Calculated properties

Formula, Space group, System, Functional, Remark, Result, experiment
hP12-WB2, P63/mmc, -, r2SCAN, -, bulk modulus 337 GPa, "bulk modulus 349 GPa (powder, ultrasonic)"
Pd3As, P42/n, (100) surface, r2SCAN, "on (100), with the saddle 0.22 eV below the gas", barrier to splitting gaseous H2 in r2SCAN 0 eV, -
B1 OSr, -, -, HSEsol, -, magnetic moment 0.00 μB/atom, -
PdSe3Sr4, No. 221, -, r2SCAN+rVV10, -, shear modulus 28 GPa; Young's modulus 69 GPa, -
Li10Lu10O19(001) slab, No. 11, -, r2SCAN, -, surface energy 1.14 J/m2, -
Ag2N5Ta6(0001) slab, No. 164, slab: large, r2SCAN, -, adsorption energy of O by r2SCAN 1.47 eV, -
FeRhSn, No. 216, -, r2SCAN, -, shear modulus 35 GPa; Young's modulus 98 GPa, -
Pt2GaSb, Pmmn, -, r2SCAN, -, bulk modulus 147 GPa, -
Hf6N7Sc2, No. 225, -, LDA, -, bulk modulus 259 GPa, -
Mg7Ge9O24, P2, -, r2SCAN, -, magnetic moment 0.00 μB/atom, -
O4PbSr3, No. 42, -, an optimally tuned hybrid with spin-orbit coupling, -, computed band gap 3.30 eV, -
Ru4S7Se, No. 6, -, "the study of doping limits (r2SCAN, against HSE06's band edges)", -, n-type doping limit below the conduction-band bottom -0.75 eV; p-type doping limit above the valence-band top -0.32 eV, -
BiTi6S13Cl, R3, -, optB88-vdW, -, density 3.32 g/cm³; energy above competing phases 75 meV/atom, -
Ga2IrLiMg3Pt, No. 164, no spin, r2SCAN+rVV10, -, density 7.44 g/cm³; cohesive energy 3.89 eV/atom; states at Fermi level 0.374 per eV per atom, -
MgZr6O12, R-3, -, r2SCAN, -, formation energy -3.51 eV/atom, -
IrMgO12Pt2Ru2, No. 65, -, r2SCAN, -, bulk modulus 239 GPa, -
C5Sc2W3, No. 166, -, r2SCAN, -, formation energy -0.32 eV/atom, -
GeSeS, P-1, -, a fit to the RPA's screening (on r2SCAN's bands), -, inverse range of the screening 1.19 Å⁻¹, -
Al8La3Sr, No. 160, -, r2SCAN, -, bulk modulus 65 GPa, -
Ba6O2Sn, No. 12, -, r2SCAN+rVV10, -, "barrier to sliding 5.77 meV/Å²; barrier to sliding, at the harder gap if there are two 5.77 meV/Å²", -
N2O2ReSiZn(110) slab, No. 115, -, r2SCAN, -, ionization potential 4.06 eV, -
Ca2In2O5, No. 62, -, HSE06, -, computed least direct gap 2.71 eV; density 5.06 g/cm³; energy above competing phases 55 meV/atom, -
K6Pd3Br4Cl8, Amm2, -, r2SCAN+rVV10, -, bulk modulus 17 GPa, -
Al3Sr(001) slab, No. 63, -, r2SCAN, -, work function 3.58 eV, -